BaPd3Ni2 [P6/mmm, no. 191] | r2SCAN | lowest optical phonon at the zone centre (negative if imaginary): 68.44 cm⁻¹
LaCu3Sb2 [P-3m1, no. 164] | r2SCAN | energy of formation: -0.44 eV/atom
Mo3S2Se4 [P3m1, no. 156] | DD-r²SCANH | calculated smallest direct gap: 1.105 eV
SrLaPt2P2 [P-3m1], +2% biaxial strain in the (0001) plane | r2SCAN (remark: doubtful) | energy relative to the unstrained cell: 14.17 meV/atom
CaFe2B2 [I4/mmm] | LDA | volume: 12.2 Å³/atom
ordered Ge0.5Si0.5O2 [I4_1md, no. 109], under biaxial strain of +3% in the (001) plane, other dimensions fixed | BEEF-vdW | calculated smallest direct gap: 2.241 eV
PdIn5 [P4/mmm, no. 123], uniaxial strain ε = -0.75% along [110] | optB88-vdW | density of states within about 0.2 eV of the Fermi level: 0.382 states/eV per atom
TlSnSbBr6 [P312, no. 149] | HSE06 | calculated smallest direct gap: 2.798 eV
UCuP2 [I4/mmm, no. 139] | v2-sregTM | net moment: 0.48 μB/atom; vs experiment: net moment = 0.245 μB/atom (by magnetic measurements, on a single crystal)
ScTaCoSi2 [C2/m, no. 12], +1% biaxial strain parallel to (010) | r2SCAN | volume: 14.9 Å³/atom
strontium dicarbide (SrC2) [P-1, no. 2], input structure: variant 1 in space group P-1 | PBEsol | volume: 18.6 Å³/atom; vs experiment: SrC2 (I4/mmm): volume = 19.09 Å³/atom (diffraction)
Ru7Mo3 [P-6m2, no. 187] | PBEsol | volume: 13.9 Å³/atom